Simulation summary

According to WC, Gd2BiO2 in I4/mmm has a magnetic moment per atom of 2.79 μB per atom.
At the HISS level, TaIrCo4 in F-43m (ε_biax = -0.75% in the (001) plane) (remark: doubtful: the cells may be in different spin or electronic states, so their differences needn't come from the stated change) shows a magnetic moment per atom of 1.32 μB per atom.
When UIrAl (P-62m) is measured, the saturation moment per atom is 0.32 μB (magnetization). At the r2SCAN level, UIrAl in P-62m shows a magnetic moment per atom of 0.71 μB per atom.
At the HSE06 level, MnRh5Ag2 in I4/mmm (fixed MnRh5Cu2 cell) shows a magnetic moment per atom of 0.45 μB per atom.